First-principles data

With PET-OMAD-S (machine-learned potential), we obtain for Ga2NAs [P-4m2] a C44 of 64.00 GPa, a ν (Hill average) of 0.256, an empirical-model Hv of 9.136 GPa, a longitudinal sound velocity v_l (polycrystalline) of 5.651 km/s, a speed of sound (shear waves, polycrystal) of 3.237 km/s and an elastic Debye temperature θ_D of 421.2 K.
Calculations on CrMn2Ni3P3 [Amm2] (-3% biaxial strain in the (010) plane) with PET-OMat-S (machine-learned potential) yield an average volume per atom of 11.1 Å³ per atom.
Calculations on barium aluminum zirconium oxide (BaAl2ZrO6) [I-42m, no. 121] with HSE06@PBE yield a theoretical E_g^dir of 4.749 eV.
Calculations on MgSc2GeO6 [P21/c] (at 5 GPa) with HSE06 yield a theoretical E_g^dir of 6.454 eV.
Calculations on B2 AlRu [Pm-3m] with PBEsol (remark: without LO-TO splitting) yield an ω_max(Γ) of 324 cm^-1.
With PBEsol, we obtain for a sheet of zirconium molybdenum selenide (ZrMoSe4) (remark: doubtful) an electronic density of states near the Fermi level (within about 0.2 eV) of 0.615 states/eV per atom.
Calculations on wurtzite AlN [P63mc] (+1% biaxial strain in the (10-10) plane) with PW91 yield an average volume per atom of 10.8 Å³ per atom. Experimentally, unstrained AlN (P63mc) has a volume of 10.43 Å³/atom (diffraction).
Calculations on Ca2 O6 Sb1 Sc1 [I4/m, no. 87] with PBE yield a theoretical E_g^dir of 3.731 eV.
Calculations on hafnium cobalt nickel silicide (Hf3Co4Ni2Si6) [F222, no. 22] (biaxial ε_∥ = -0.5%, (001) plane) with PBEsol yield a distance from Si to its farthest first-shell neighbor of 2.301 Å and an ε_⊥ (normal to the (001) plane) of 0.389 %.
Calculations on kagome LuMn6Sn6 (biaxial ε_∥ = +2%, (0001) plane) with PBE yield a theoretical band-gap energy of 0.00 eV.
Calculations on Ag2 As1 Mn2 Sb1 [P4mm, no. 99] with PET-OMat-S (machine-learned potential) yield a C44 of 5.63 GPa.
With PET-OMAD-S+D3(BJ) (machine-learned potential), we obtain for O3-NaCoO2 [R-3m] an average volume per atom of 9.1 Å³ per atom.